[r2SCAN+U] Cu1 F6 K2 Mn1 [I4/mmm]: V/N = 14 Å3/atom
[DFT-r2SCAN] I4 Mo3 Se1 [C2/m]: V/N = 37 Å3/atom
[r2SCAN+U] Ni3 O4 [I4/mmm]: V/N = 9 Å3/atom
[DFT-r2SCAN] Fe1 Ni3 Si2 [P-3m1]: V/N = 11 Å3/atom
[DFT-PBE] Cr5 Cs1 Se8 [C2/m]: V/N = 22 Å3/atom
[DFT-r2SCAN] Ba1 Fe2 N2 [Ibam]: V/N = 18 Å3/atom
[DFT-r2SCAN] F6 Rb1 Sc1 Zn1 [F-43m]: V/N = 15 Å3/atom
[DFT-r2SCAN] As7 Cs1 K2 [P21]: V/N = 35 Å3/atom
[DFT-r2SCAN] K4 Mg1 O12 Te3 [P1]: V/N = 15 Å3/atom
[DFT-r2SCAN] anhydrous potassium alum [P-3m1]: V/N = 14 Å3/atom; vs measured: KAl(SO4)2 (P321): volume 12.72 Å³/atom (diffraction)
[DFT-r2SCAN] Ce1 Mg1 Ni4 [F-43m]: V/N = 14 Å3/atom
[DFT-PBE] orthorhombic lanthanum scandium oxide [Pnma]: V/N = 14 Å3/atom; vs measured: volume 13.31 Å³/atom (diffraction)
[DFT-r2SCAN] Ga1 Ge1 Mo1 [P3212]: V/N = 15 Å3/atom
[DFT-r2SCAN] CaMgAu2 [P21/m]: V/N = 22 Å3/atom
[DFT-r2SCAN] Ti4Ni5Sb4 [P-43m]: V/N = 16 Å3/atom
[DFT-r2SCAN] F18 Na3 Ti4 [R-3]: V/N = 17 Å3/atom